DFT results

According to transition-state theory on r2SCAN+rVV10, the etch step (*O)3SiF + HF(g) → (*O)2SiF2 + *OH (HF breaking the Si-O back bond) on α-cristobalite SiO₂(101) with a surface fluorine density of 4.9 nm⁻² (1.63 nm² cell) (remark: this method missed its lab check on barriers) has a log10 of the rate of crossing the barrier in s⁻¹ (from the gas at 1 Torr, per free site, 25 °C) of -12.4, a log10 of the rate of crossing the barrier in s⁻¹ (from the gas at 1 Torr, per free site, 250 °C) of -6.0, a log10 of the rate of crossing the barrier in s⁻¹ (from the gas at 1 Torr, per free site, 600 °C) of -2.5, a log10 of the rate constant of crossing the barrier in s⁻¹ (from the adsorbed state, 25 °C) of -6.8 and a log10 of the rate constant of crossing the barrier in s⁻¹ (from the adsorbed state, 250 °C) of 1.1.

At the RPBE//rev-vdW-DF2 level, Al(C2H5) adsorbed on Al/Ni-terminated NiAl(110) (remark: the same calculation in rev-vdW-DF2 missed its lab check) shows a formation energy (against Al(s), CH4(g) and H2(g)) of 0.90 eV.

At the RPBE on r2SCAN geometries level, Si diffusing by the vacancy mechanism in TiAl₃ in I4/mmm (on Al's site, paired with a vacancy of Al, rich limits set by the pure elements or spontaneous vacancies, ignoring other compounds) (remark: the same calculation in r2SCAN missed its lab check; an upper bound; diffusion in real samples may be far faster) shows an activation energy of diffusion with equilibrium vacancies (Ti-rich) of 2.62 eV and an activation energy of diffusion with equilibrium vacancies (Al-rich) of 3.14 eV.

At the r²SCAN level, zinc blende Ga0.75Sc0.25N with In on 2.08% of the cation sites (stress-free, one quasi-random Ga35Sc12InN48 cell) (remark: not checked against measurements) shows a lattice constant a of 4.603 Å.

According to HSE06 on r2SCAN geometries, Ag migration by the interstitial mechanism in Ta2C in P-3m1 (remark: not checked against measurements; a lower, disordered structure isn't counted; a hybrid on so coarse a k-mesh is unreliable in a metal) has a migration barrier (within the (001) plane) of 2.89 eV.

At the HSE06 level, N on C's site next to a vacancy of C in 4H-SiC in P63mc (in its lowest form at each charge) (remark: not checked against measurements) shows a lowest principal value of the elastic dipole (positive if it expands the crystal) (charge 0) of -24.2 eV, a middle principal value of the elastic dipole (positive if it expands the crystal) (charge 0) of -3.5 eV and a highest principal value of the elastic dipole (positive if it expands the crystal) (charge 0) of 15.0 eV.

At the PBEsol on r2SCAN geometries level, a Na_Al center in CuAl₂ in I4/mcm (remark: not checked against measurements) shows a solution energy (against bulk Na and bulk Al) of 1.20 eV.

According to RPBE, Ni₂Si in Pnma has a lattice constant a of 5.068 Å, a lattice constant b of 3.7582 Å and a lattice constant c of 7.125 Å. When it is measured, a = 5.001, b = 3.727, c = 7.054 Å (powder, Guinier X-ray diffraction, on the paper's own axes).

According to harmonic transition-state theory on RPBE//rev-vdW-DF2, the reaction WOCl2* → WOCl* + Cl* on Si-terminated tetragonal WSi2(112) has a log10 of the forward rate constant in s⁻¹ (200 °C) of 12.5, a log10 of the forward rate constant in s⁻¹ (300 °C) of 12.6, a log10 of the forward rate constant in s⁻¹ (400 °C) of 12.6 and a log10 of the backward rate constant in s⁻¹ (300 °C, per site at unit coverages) of 0.5.

According to LAK, V₂H in I4₁/amd (r2SCAN structure) has a ballistic conductance per area (across the (001) plane) of 0.803 ×10¹⁵ S/m², a ballistic conductance per area (across the (100) plane) of 1.04 ×10¹⁵ S/m², a ballistic conductance per area (across the (110) plane) of 1.00 ×10¹⁵ S/m², a ballistic conductance per area (across the (101) plane) of 0.938 ×10¹⁵ S/m² and a ballistic conductance per area (across the (111) plane) of 0.968 ×10¹⁵ S/m².

At the r2SCAN+rVV10 level, a Ga atom (bonded to 3 Cl, and to 3 Ru of the surface) of intact adsorbed GaCl3 on bare (0001)-oriented ruthenium surface (coverage 0.99 per nm²) (remark: at best metastable, as a reacted form is lower) shows a bond length Ga-Cl of 2.25 Å, a shortest bond length Ga-Ru (to the surface) of 2.54 Å, a longest bond length Ga-Ru (to the surface) of 2.55 Å and a height above the adsorbate-free surface's top heavy atom of 2.0 Å.

At the transition-state theory with Eckart tunneling on PW6B95-D3(BJ)//ωB97X-D3(BJ) level, the ligand-exchange pathway from SiBr₄ + SiH₃N(CH₃)₂ to SiBr₃N(CH₃)₂ + SiH₃Br in the gas phase (remark: not checked against measurements; part of the path wasn't followed, so the barrier may be higher) shows a log10 of the rate constant in cm³ molecule⁻¹ s⁻¹ (100 °C, high-pressure limit) of -25.9, a log10 of the rate constant in cm³ molecule⁻¹ s⁻¹ (200 °C, high-pressure limit) of -23.8, a log10 of the rate constant in cm³ molecule⁻¹ s⁻¹ (300 °C, high-pressure limit) of -22.4 and a log10 of the rate constant in cm³ molecule⁻¹ s⁻¹ (400 °C, high-pressure limit) of -21.4.

At the PBEsol level, monoclinic Hf₀.₅Zr₀.₅O₂, space group P21/c, doped with barium (3.12% of cation sites) and containing 1.56% compensating oxygen vacancies (clamped to the polar phase's (001) plane at 0% biaxial strain, in its own lowest orientation, one quasi-random Zr16Hf15BaO63 cell) (remark: not checked against measurements) shows a shortest edge of the pseudocubic cell of 5.037 Å, a middle edge of the pseudocubic cell of 5.262 Å and a longest edge of the pseudocubic cell of 5.282 Å.

According to r2SCAN+rVV10, an unsupported w-ZnO(112̄0) film (P6_3mc, 11 cation layers) (bare) (remark: this method missed its lab check) has a change from the bulk in the spacing between cation layers 1 and 2 (counted from the surface, mean of both faces) of -17.1 %, a change from the bulk in the spacing between cation layers 2 and 3 (counted from the surface, mean of both faces) of 4.5 %, a change from the bulk in the spacing between cation layers 3 and 4 (counted from the surface, mean of both faces) of -1.7 %, a change from the bulk in the spacing between cation layers 4 and 5 (counted from the surface, mean of both faces) of 0.7 % and a change from the bulk in the spacing between cation layers 5 and 6 (counted from the surface, mean of both faces) of -0.1 %.

At the HSE06 (partly with r2SCAN force constants) + T-matrix and Boltzmann transport level, V_In in c-In₂O₃ (C2-symmetric In site, charge -3, no free-carrier scattering, 1e20 defects/cm³) (remark: the same calculation in r2SCAN missed its lab check on dopants that give free carriers; the defect's scattering is probably a little low; the change in the bonds probably reaches beyond the atoms calculated; a lower structure may have been missed; this charge state may not be the stable one) shows a mean phonon-defect scattering rate (0.5 THz) of 0.14 ns⁻¹, a mean phonon-defect scattering rate (1 THz) of 2.1 ns⁻¹, a mean phonon-defect scattering rate (1.5 THz) of 10 ns⁻¹, a mean phonon-defect scattering rate (2 THz) of 33 ns⁻¹, a mean phonon-defect scattering rate (3 THz) of 94 ns⁻¹ and a mean phonon-defect scattering rate (4 THz) of 110 ns⁻¹.

According to r²SCAN, interstitial Al in MoP in P-6m2 has a Bader charge of Al of 2.12 e, a magnetic moment of Al of 0.0 μB, a relaxation volume of 15.7 Å³, a shortest Al-P distance of 2.15 Å and a shortest Al-Mo distance of 2.51 Å.

At the r2SCAN-D4//ωB97X-D3(BJ) level, the gas-phase dissociative electron attachment e⁻ + Te(OMe) → Te + OCH3⁻ (remark: not checked against measurements) shows a thermochemical threshold energy at 0 K of 0.63 eV.

According to CCSD(T)//ωB97X-D3(BJ), the dissociative attachment process e + RhCl₄ → Cl + RhCl₃⁻ in the gas phase (remark: not checked against measurements; a large triples correction; a ground state's spin is unsure) has a thermochemical threshold energy at 0 K of -2.24 eV.

At the PBEsol level, an O vacancy in a stack of amorphous HfO2 between TaN(001) electrodes with 4.8 more O per nm² (2.0 Å from the electrode's outer plane at interface 2, at a site bonded to 2 Hf + 1 Ta, 8.0×10¹³ per cm²) (remark: one site in one model; the defect moves or rebonds away from this site) shows a number of Bader electrons that the electrode gains from the defect of 1.09.

According to HSE06 + a hydrogenic model with r2SCAN's band mass, a Sn_In center in InAs (remark: spin-orbit coupling matters here, and is left out; this method missed its lab check) has a transition level above valence band (+1/0) of 0.43 eV and a transition level below conduction band (+1/0) of 0.00 eV.

At the PBEsol level, ScRe₂O₆ in P2₁/c (r2SCAN structure, axes b < c < a) shows a mean Fermi velocity of 2.69 ×10⁵ m/s.

At the DD-PBE0 on HSE06 geometries level, O on N's site next to interstitial F in wurtzite GaN in P63mc (charge +1, spin 1/2, about C1 symmetry, nucleus: N with 4 Ga at 1.93 to 1.96 Å, 2.77 Å from the atom with the most spin) (remark: this charge is never the stable one) shows an isotropic ¹⁴N hyperfine coupling a of 12.0 MHz, an axial ¹⁴N hyperfine coupling b (A∥ = a + 2b) of 4.13 MHz, a quadrupole coupling eQVzz/h of ¹⁴N of 0.21 MHz and a net spin on the atom (in its Voronoi cell) of 0.075 electrons.

According to transition-state theory on ωB97M-V//r2SCAN+rVV10, the reaction N-H* + SiH4 → N-SiH3* + H2 on amorphous Si3N4 with 4.3 NH2 and 4.3 NH per nm² (1.16 nm² cell, gas at 10 Pa) (remark: not checked against measurements; its edge-sharing tetrahedra may be unusually reactive; one patch of a glass that a learned potential made; the slab has a lower form) has a Arrhenius activation energy of desorption of the gaseous product (250 °C) of 0.01 eV and a log10 of the rate constant of desorption of the gaseous product in s⁻¹ (250 °C) of 12.5.

According to r²SCAN, a N_C-V_C pair in C in Fd3̄m (in its lowest form at each charge) has a transition level above valence band (+1/0) of 0.43 eV, a pressure coefficient of the transition level's height above the valence band (+1/0) of 3 meV/GPa and a pressure coefficient of the transition level's depth below the conduction band (+1/0) of 3 meV/GPa.